Within PBE+D3(BJ), Ga4 S1 Se7 Tl4 in No. 156 is found to have an average volume per atom of 27.1 Å3/atom. Al1 B3 N2 P2 in No. 25 was studied in PET-OMAD-S+D3(BJ) (machine-learned potential), where its average volume per atom equals 12.4 Å3/atom. Within GGA-PBEsol, B2 RbI is found to have an average volume per atom of 41.2 Å3/atom. Experiment gives RbI (Fm-3m) a volume of 49.21 Å³/atom (diffraction). Within GGA-PBEsol, Ge2 Ni1 Pd1 in No. 31 (ε_[010] = -2.4%, uniaxial) is found to have an average volume per atom of 14.5 Å3/atom.